Calculated properties

(010) ScCu3In2O6 surface (C2/m), 4.9 Å film | PBEsol | calculated band-gap energy 0.8 eV
(010) In3PAsSb surface (Cm), 8.9 Å film | WC | calculated band-gap energy 1.1 eV
MnSnO3 (R32) | PBEsol (remark: not the ground state) | calculated band-gap energy 0.0 eV
Sb2OS2 (P4/nmm), nanosheet, 1 layer | LDA | calculated band-gap energy 0.3 eV
(11-20) Ga3P2As surface (P3m1), 3.9 Å film | HSE06@PBE | calculated band-gap energy 2.4 eV
cubic perovskite KNbO3 | PBE0@PBE | calculated band-gap energy 4.1 eV
ordered Zr0.25Ti0.75B2 (P6/mmm) | PBEsol | calculated band-gap energy 0.0 eV
(10-10) GaN surface, 8.4 Å film | HSE06@PBE | calculated band-gap energy 2.6 eV; vs measured: bulk GaN (2H, P63mc): band gap = 3.39 eV (300 K)
(11-20) NaBiSeTe surface (R3m), 6.5 Å film | HSE06 | calculated band-gap energy 1.2 eV
(11-20) ordered CdS0.5Se0.5 surface (P3m1), 4.3 Å film | HSE06@PBE | calculated band-gap energy 3.1 eV
WGeSi (Cmcm), (001) surface, 9.2 Å film | PBE | calculated band-gap energy 0.0 eV
YScAlN3 (P3m1), (11-20) surface, 8.0 Å film | PBEsol | calculated band-gap energy 0.7 eV
(110) zincblende AlN surface, 9.3 Å film | HSE06 | calculated band-gap energy 3.9 eV; vs measured: bulk AlN (zincblende, F-43m): band gap = 5.34 eV
InGa2P3 (Cmc21) | LDA | calculated band-gap energy 0.9 eV
ScGaAl2P4 (P4/mmm) | WC | calculated band-gap energy 0.0 eV
ZrSn2S4Se2 (Cm) | HSE06 | calculated band-gap energy 1.3 eV
TiNbAlC (P-3m1), (10-10) surface, 10.6 Å film | PBEsol | calculated band-gap energy 0.0 eV
(11-20) PdNi surface (P-6m2), 6.8 Å film | PBE | calculated band-gap energy 0.0 eV
Mo3Se5S (Cm) | HSE06@PBE | calculated band-gap energy 1.2 eV
Th2Cu, thin film exposing the (101) face, about 9 Å thick | LDA | calculated band-gap energy 0.0 eV
Ag3PdZn4 (R-3m) | PBEsol | calculated band-gap energy 0.0 eV
ordered Sn0.5Ge0.5Se (Pmn21) | PBEsol | calculated band-gap energy 0.5 eV
ScGaIn2O6 (R3) | RPBE | calculated band-gap energy 2.8 eV
(110) GaP surface, 15.6 Å film | PBE | calculated band-gap energy 1.2 eV; vs measured: bulk GaP (zincblende, F-43m): band gap = 2.27 eV (300 K)
(100) ordered Hf0.5Zr0.5O2 surface (P21), 10.1 Å film | PBEsol | calculated band-gap energy 3.4 eV
AgO4I (I-42m), (110) surface, 3.7 Å film | HSE06@PBE | calculated band-gap energy 2.9 eV; vs measured: bulk AgO4I (I41/a): band gap = 1.69 eV (direct)
α-GeSe (Pnma), nanosheet, 3 layers | rev-vdW-DF2 | calculated band-gap energy 0.9 eV; vs measured: GeSe (Pnma): band gap = 1.26 eV (nanostructure, 4 layers, diffuse reflectance)
Zr2N (P42/mnm), (100) surface, 8.1 Å film | PBE | calculated band-gap energy 0.0 eV
(11-20) AgCuCl2 surface (P3m1), 7.9 Å film | HSEsol | calculated band-gap energy 2.9 eV
YSc2Al3N6 (P2/m) | PW91 | calculated band-gap energy 0.8 eV
(100) orthorhombic ZnCl2 surface, 6.4 Å film | PBE0@PBE | calculated band-gap energy 6.7 eV
Bi5SbSe9, nanosheet | optB88-vdW | calculated band-gap energy 0.8 eV